[BLYP] ZrSiO4 (Cmmm): volume = 10.9 Å³ per atom [experiment: ZrSiO4 (I41/amd): volume 10.94 Å³/atom (diffraction)]